First-principles data

Task: estimate the DFT (LDA) result for RbLiNb2O6 in R3 (remark: doubtful: this method may have relaxed the cell to another structure than the given one).
Answer: V/N 15.4 A^3/atom

Task: estimate the DFT-r2SCAN result for ZrPtSi4 in #38.
Answer: N(E) within ~0.2 eV of EF 0.430 states/eV per atom

Q: What does r2SCAN+rVV10 give for Fe2CoNi in #25?
A: The magnetization M is 1.96 μB/atom.

Task: estimate the DFT-r2SCAN result for K2TaSbO6 in #123 (uniaxial strain ε = +1% along [110]).
Answer: lattice parameter along the a axis 3.998 Å, c lattice constant 7.926 Å, D_calc 6.252 g cm⁻³, average distance from each atom to its closest neighbor 2.152 Å, shortest O–X distance (X in the first shell) 1.976 Å and maximum first-shell O–neighbour separation r_max 1.999 Å

Q: What does DFT-PBE give for Ag3In3GaSb in #6?
A: The V/N is 23.6 A^3/atom.

Task: estimate the DFT-PBEsol result for InGaAlSb3 in #156 (remark: without LO-TO splitting).
Answer: maximum zone-center phonon frequency (no LO-TO splitting) 312 1/cm

Task: estimate the PBE+D3(BJ) result for LiZn2 in #191 (remark: without LO-TO splitting).
Answer: maximum zone-center phonon frequency (no LO-TO splitting) 323 1/cm

Task: estimate the r2SCAN+D3(BJ)-ATM result for low quartz (silicon dioxide) ((0001)-plane biaxial strain: +3%).
Answer: V/N 13.1 A^3/atom
When unstrained SiO2 (P3221) is measured, the volume is 12.55 Å³/atom (diffraction).

Q: What does DFT-PBEsol give for Sc3AlC in Pm-3m (on the lattice of Ti3AlC) (remark: doubtful)?
A: The N(E) within ~0.2 eV of EF is 0.266 states/eV per atom.

Task: estimate the DFT-PBEsol result for L12 HfRh3 (pressurized to 5 GPa).
Answer: wavenumber of the lowest-lying optical phonon at the Brillouin zone centre (negative if imaginary) 143.4 1/cm

Q: What does DFT-PBE give for B1 zirconium mononitride?
A: The compression modulus is 254 GPa.
Experimentally, it has a bulk modulus of 216 GPa (single crystal, from measured single-crystal elastic constants).

Task: estimate the DFT-PBEsol result for B4 magnesia (uniaxial strain ε = -2.4% along [1-100]).
Answer: V/N 11.8 A^3/atom
In experiments on unstrained MgO (Fm-3m), the volume is 9.34 Å³/atom (diffraction).

Q: What does DFT-PBE give for Nb2CN in #12 ((001)-plane biaxial strain: -1.5%)?
A: The lattice parameter along the a axis is 9.818 Å, the lattice parameter b is 4.368 Å, the c lattice constant is 6.408 Å, the D_calc is 8.106 g cm⁻³, the average distance from each atom to its closest neighbor is 2.176 Å and the shortest N–X distance (X in the first shell) is 2.184 Å.

Task: estimate the mBJ result for ScInAlN3 in #156 ((10-10)-plane biaxial strain: -2.25%).
Answer: hole effective mass (harmonic mean over directions) 0.772 mₑ

Q: What does DFT-r2SCAN give for Ta2WC3 in C2/m (at 5 GPa)?
A: The V/N is 10.7 A^3/atom.

Task: estimate the DFT (LDA) result for Pb5Se2Te3 in #12 ((001)-plane biaxial strain: +1%).
Answer: energy difference ΔE with respect to the unstrained lattice 2.028 meV per atom and half-trace of the in-plane stress tensor (compression negative) 1.061 GPa

Q: What does PET-OMAD-S+D3(BJ) (machine-learned potential) give for Al2GaNP2 in #156?
A: The V/N is 16.7 A^3/atom.

Q: What does PBE+D3(BJ) give for LiInBr2I2 in P2/m (+1% biaxial strain in the (100) plane)?
A: The energy difference ΔE with respect to the unstrained lattice is 0.759 meV per atom and the half-trace of the in-plane stress tensor (compression negative) is 0.452 GPa.

Q: What does rev-vdW-DF2 give for MgGeTe3 in Pm (remark: doubtful: the gap is so narrow that the bands may be inverted)?
A: The hole effective mass (harmonic mean over directions) is 0.474 mₑ.

Task: estimate the DFT-r2SCAN result for InSn in #221.
Answer: N(E) within ~0.2 eV of EF 0.487 states/eV per atom and mean Fermi velocity ⟨vF⟩ 13.99 10⁵ m/s

Task: estimate the DFT-PBEsol result for a nanosheet of MoSSe (remark: doubtful).
Answer: electron affinity χ 4.32 eV

Task: estimate the revPBE result for PtGe in F-43m (on the lattice of SnGe).
Answer: N(E) within ~0.2 eV of EF 0.634 states/eV per atom and mean Fermi velocity ⟨vF⟩ 6.050 10⁵ m/s

Q: What does DFT-PBEsol give for MgAl2ZrO6 in #155?
A: The calculated lowest direct bandgap is 3.755 eV.

Q: What does DFT-r2SCAN give for HfTiN2 in #123?
A: The lattice parameter along the a axis is 3.111 Å, the c lattice constant is 4.396 Å, the D_calc is 9.928 g cm⁻³, the average distance from each atom to its closest neighbor is 2.198 Å, the shortest Hf–X distance (X in the first shell) is 2.198 Å and the maximum first-shell Hf–neighbour separation r_max is 2.200 Å.

Task: estimate the DFT-HSE06 result for SrCaPbTiO6 in I-4 (-2.25% biaxial strain in the (001) plane).
Answer: calculated energy band gap 3.20 eV

Q: What does DFT-HSE06 give for Ge7Si in Amm2?
A: The calculated energy band gap is 0.53 eV.

Q: What does DFT-HSE06 give for alpha-aluminium oxide in #167?
A: The calculated lowest direct bandgap is 7.957 eV.
Experimentally, Al2O3 (R-3c) has a band gap of 8.8 eV.

Task: estimate the TPSS result for InYN2 in #160.
Answer: electron band mass 0.12 mₑ

Task: estimate the DFT-r2SCAN result for TaVO5 in #63 (pressurized to 2 GPa).
Answer: lattice parameter along the a axis 6.948 Å, lattice parameter b 8.829 Å, c lattice constant 7.035 Å, D_calc 4.800 g cm⁻³, average distance from each atom to its closest neighbor 1.802 Å and shortest O–X distance (X in the first shell) 1.748 Å

Task: estimate the DFT (LDA) result for SnGe in F-43m.
Answer: V/N 27.6 A^3/atom

Task: estimate the revTPSS result for osmium diselenide (OsSe2) in #58.
Answer: calculated lowest direct bandgap 0.726 eV

Task: estimate the DFT-PBE result for HfZrO4 in I41/a (remark: doubtful).
Answer: hole effective mass (harmonic mean over directions) 1.590 mₑ